geikielite (MgO$_3$Ti), substitutional Ga on the Ti site (Ga$_\text{Ti}$), site fraction 1/8 | HSE | theoretical width of the largest electronic gap close to E$_F$: 4.704 eV | theoretical energy gap between occupied and unoccupied states: 0.000 eV | total spin magnetic moment of the cell: 1 μ_B | maximum local spin moment: 0.209 μ_B; vs measured: undoped MgO3Ti (geikielite, R-3): band gap 3.7 eV
O$_6$Pb$_2$TiZr in Cm, No. 8, substitutional H on the O site (H$_\text{O}$) (next to 2 Zr), site fraction 1/18 | AM05 | theoretical width of the largest electronic gap close to E$_F$: 2.579 eV | theoretical energy gap between occupied and unoccupied states: 0.000 eV
Ga$_6$InP$_7$ in R3, No. 146, neutral antisite P on the Ga sublattice (P$_\text{Ga}$) (site 1 of 2), supercell of 28 atoms | HSE | theoretical width of the largest electronic gap close to E$_F$: 1.061 eV | theoretical energy gap between occupied and unoccupied states: 0.746 eV
rhombohedral Al$_4$C$_3$, substitutional S on the C site (S$_\text{C}$) (6-fold site), site fraction 1/21 | rev-vdW-DF2 | theoretical width of the largest electronic gap close to E$_F$: 1.163 eV | theoretical energy gap between occupied and unoccupied states: 0.000 eV; vs measured: undoped Al4C3 (R-3m): band gap 2.0 eV (approximate value)
AsP$_2$Rb$_2$ in Fmmm, No. 69, substitutional Se on the As site (Se$_\text{As}$), site fraction 1/6 | HSE (remark: doubtful: a hybrid seldom loses a moment, so this one has probably kept a false state from its start) | theoretical width of the largest electronic gap close to E$_F$: 0.603 eV | theoretical energy gap between occupied and unoccupied states: 0.000 eV | total spin magnetic moment of the cell: 0.000 μ_B | maximum local spin moment: 0.000 μ_B
AlGa$_2$In$_3$Sb$_6$ in P2, No. 3, neutral antisite Al on the Ga sublattice (Al$_\text{Ga}$), supercell of 24 atoms | r²SCAN+D3(BJ) | theoretical width of the largest electronic gap close to E$_F$: 0.512 eV | theoretical energy gap between occupied and unoccupied states: 0.512 eV
rhombohedral BiFeO$_3$, substitutional Hf on the Fe site (Hf$_\text{Fe}$), site fraction 1/6 | HSE (remark: doubtful: the result may owe much to the strain of another method's geometry) | theoretical width of the largest electronic gap close to E$_F$: 1.581 eV | theoretical energy gap between occupied and unoccupied states: 0.194 eV
scheelite-type O$_4$VY in I4$_1$/a, No. 88, substitutional Zn on the vanadium site (Zn$_\text{V}$), site fraction 1/4 | r²SCAN | theoretical width of the largest electronic gap close to E$_F$: 1.831 eV | theoretical energy gap between occupied and unoccupied states: 0.000 eV; vs measured: undoped O4VY (zircon, I41/amd): band gap 3.8 eV (single crystal, optical absorption and reflectance)
orthorhombic N$_2$SiZn in Pna2$_1$, No. 33, substitutional Sb on the N site (Sb$_\text{N}$) (site 2 of 2), site fraction 1/16 | HSE | theoretical width of the largest electronic gap close to E$_F$: 2.652 eV | theoretical energy gap between occupied and unoccupied states: 2.652 eV
AgCs$_2$S$_4$V in Fddd, No. 70, substitutional Sn on the vanadium site (Sn$_\text{V}$), site fraction 1/4 | DSH (remark: doubtful: a hybrid seldom loses a moment, so this one has probably kept a false state from its start) | theoretical width of the largest electronic gap close to E$_F$: 2.807 eV | theoretical energy gap between occupied and unoccupied states: 0.000 eV | total spin magnetic moment of the cell: 0.000 μ_B | maximum local spin moment: 0.123 μ_B
monoclinic Gd$_2$O$_5$Si, substitutional N on the O site (N$_\text{O}$) (site 2 of 5), site fraction 1/20 | HSE | theoretical width of the largest electronic gap close to E$_F$: 3.235 eV | theoretical energy gap between occupied and unoccupied states: 2.475 eV | total spin magnetic moment of the cell: 57 μ_B | maximum local spin moment: 6.959 μ_B; vs measured: undoped Gd2O5Si (monoclinic, P21/c): band gap 5.95 eV (single crystal)
CdMg$_2$Se$_3$ in Cc, No. 9, substitutional P on the Se site (P$_\text{Se}$) (site 2 of 3), site fraction 1/18 | TPSSh | theoretical width of the largest electronic gap close to E$_F$: 1.532 eV | theoretical energy gap between occupied and unoccupied states: 0.974 eV | total spin magnetic moment of the cell: 1 μ_B | maximum local spin moment: 0.294 μ_B
AlGaInN$_3$ in P6$_3$mc, No. 186 | r²SCAN+D3(BJ) | theoretical width of the largest electronic gap close to E$_F$: 1.360 eV | theoretical energy gap between occupied and unoccupied states: 1.360 eV
In$_7$Te$_{10}$ in R32, No. 155, substitutional Fe on the In site (Fe$_\text{In}$) (site 1 of 3), site fraction 1/14 | r²SCAN+rVV10 | theoretical width of the largest electronic gap close to E$_F$: 0.569 eV | theoretical energy gap between occupied and unoccupied states: 0.473 eV
Cl$_2$Cs$_2$F$_4$Rh in I4/mmm, No. 139, neutral Cl monovacancy (V$_\text{Cl}$), supercell of 36 atoms | HISS (remark: doubtful) | theoretical width of the largest electronic gap close to E$_F$: 1.853 eV
Pb$_3$S$_4$Sr in Cmmm, No. 65, neutral Pb monovacancy (V$_\text{Pb}$) (site 1 of 2), supercell of 32 atoms | HSE | theoretical width of the largest electronic gap close to E$_F$: 1.163 eV | theoretical energy gap between occupied and unoccupied states: 0.000 eV
LuO$_8$ScTa$_2$ in P2, No. 3, substitutional Zr on the Ta site (Zr$_\text{Ta}$) (site 2 of 2), site fraction 1/4 | mBJ | theoretical width of the largest electronic gap close to E$_F$: 4.635 eV | theoretical energy gap between occupied and unoccupied states: 0.201 eV
AgBiW2O8 in C2/m, neutral O vacancy (site 1 of 5), 24-atom cell | GGA-PBEsol | theoretical width of the largest electronic gap close to E$_F$: 1.536 eV | theoretical energy gap between occupied and unoccupied states: 1.536 eV
Al3BP3As in Pmm2, Se substituting for As, 1 in 4 | M06-SX | theoretical width of the largest electronic gap close to E$_F$: 1.311 eV | theoretical energy gap between occupied and unoccupied states: 0.000 eV
BiKLi$_6$O$_6$ in R$\bar{3}$m, No. 166, substitutional Sb on the Bi site (Sb$_\text{Bi}$), site fraction 1/4 | DD-RSH-CAM | theoretical width of the largest electronic gap close to E$_F$: 4.808 eV | theoretical energy gap between occupied and unoccupied states: 4.808 eV
AuO$_3$Sc in Cmmm, No. 65, neutral Li interstitial (Li$_\text{i}$), supercell of 30 atoms | DD-r²SCANH | theoretical width of the largest electronic gap close to E$_F$: 2.238 eV | theoretical energy gap between occupied and unoccupied states: 2.238 eV | total spin magnetic moment of the cell: 1 μ_B | maximum local spin moment: 0.541 μ_B
SrTe$_2$ in I4/mcm, No. 140, neutral Sr monovacancy (V$_\text{Sr}$), supercell of 48 atoms | rev-vdW-DF2 | theoretical width of the largest electronic gap close to E$_F$: 0.218 eV | theoretical energy gap between occupied and unoccupied states: 0.000 eV
lithium niobite (LiNbO$_2$), substitutional Ir on the Li site (Ir$_\text{Li}$), 12.5% Ir-doped | r²SCAN0 | theoretical width of the largest electronic gap close to E$_F$: 3.116 eV | theoretical energy gap between occupied and unoccupied states: 3.116 eV | total spin magnetic moment of the cell: 2 μ_B | maximum local spin moment: 1.542 μ_B
Hf$_2$O$_6$PbSr in Amm2, No. 38, substitutional N on the O site (N$_\text{O}$) (site 4 of 4), site fraction 1/18 | GW (G0W0 from r²SCAN) (remark: doubtful) | theoretical width of the largest electronic gap close to E$_F$: 2.155 eV